First-principles data

BiTl2FeO6 [P1], spins 120° spiral
functional: HISS
calculated bandgap energy: 2.12 eV

KDyO2 [R-3m]
functional: DFT-r2SCAN
calculated bandgap energy: 0.00 eV

Fe3CoPdNi [P4mm]
functional: PBEsol+SOC
calculated bandgap energy: 0.00 eV

K2LiBi [Cmcm]
functional: B3LYP
calculated bandgap energy: 1.36 eV

SrCuGe [P63/mmc]
functional: HSEsol
calculated bandgap energy: 0.00 eV

cooperite (PtS), ε_biax = -0.75% in the (001) plane
functional: rSCAN
calculated bandgap energy: 0.69 eV
measured: unstrained PtS (P42/mmc): optical gap = 0.8 eV (298 K)

Zr2HfSiC4 [P3m1], at 5 gigapascals
functional: DFT-HSE06
calculated bandgap energy: 1.36 eV

C5H3At2N [Fmm2], on the lattice of C5H3I2N
functional: HSE06+D3(BJ)
calculated bandgap energy: 3.28 eV

Co2WV3Ge3 [Amm2]
functional: HLE17
calculated bandgap energy: 0.00 eV

Cu3SbTe4 [I-42m]
functional: DFT-HSE06
calculated bandgap energy: 0.00 eV

MgHg4S3Se2 [R3m]
functional: DFT-HSE06
calculated bandgap energy: 0.27 eV

Sn3S2Se4 [P3m1]
functional: r2SCAN+D3(BJ)
calculated bandgap energy: 0.96 eV

Zn4Co3Fe [P4/mmm], ε_biax = +3% in the (001) plane
functional: DFT-PBEsol
calculated bandgap energy: 0.00 eV

C10H14MgN4O8 [P-1], at 3 gigapascals
functional: Hartree-Fock
calculated bandgap energy: 11.62 eV

C3H9ClSi [P21/m], ε_biax = +2% in the (100) plane
functional: SG4
calculated bandgap energy: 5.95 eV

Nb4W [I4/m]
functional: DFT-PBEsol
calculated bandgap energy: 0.00 eV

Ni2Pd3CoFe2 [R3m], at 6 gigapascals
functional: DFT-r2SCAN
calculated bandgap energy: 0.00 eV

hexagonal FeMnGe
functional: PBEsol+DMFT
calculated bandgap energy: 0.00 eV

Zn6RuIrLa8 [Cmmm]
functional: DFT-r2SCAN
calculated bandgap energy: 0.00 eV

Bi3SbS3 [P21/m], ε_biax = -2% in the (100) plane
functional: DFT (LDA)
calculated bandgap energy: 0.47 eV

B-Ta2O5 [C2/c]
functional: r2SCAN0
calculated bandgap energy: 5.71 eV
measured: Ta2O5 (phase not stated): band gap = 4.0 eV

BiLaBa2O6 [C2/m]
functional: r2SCANh
calculated bandgap energy: 3.33 eV
measured: band gap = 1.6 eV (optical absorption)

Hg2BeSeTe2 [Imm2]
functional: PBEsol+D3(BJ)
remark: doubtful: the gap is so narrow that the bands may be crossed or inverted
calculated bandgap energy: 0.04 eV

WHf3O8 [P-4m2]
functional: TPSS
calculated bandgap energy: 0.00 eV

ZrHfCa3O7 [I4mm]
functional: WC
calculated bandgap energy: 3.09 eV

WMg4Te3O16 [C2], ε_biax = -1% in the (001) plane
functional: DFT-PBEsol
calculated bandgap energy: 2.20 eV

Fr3HF2 [P-3m1]
functional: DFT-HSE06
calculated bandgap energy: 3.53 eV

Rh3VCa2 [R-3m]
functional: DFT-r2SCAN
calculated bandgap energy: 0.00 eV

MnMgRb2F6 [P4/mmm], ε_biax = +1.5% in the (001) plane, all other strains zero
functional: DFT-HSE06
remark: not the ground state
calculated bandgap energy: 5.10 eV

BiCa4Te2Br [Cccm]
functional: r2SCANh
calculated bandgap energy: 1.22 eV

Ti6AlGaN2 [Amm2], on the lattice of Zr6AlGaN2
functional: DFT (LDA)
calculated bandgap energy: 0.00 eV

CoHfC2 [P4/nmm]
functional: DFT-r2SCAN
calculated bandgap energy: 0.00 eV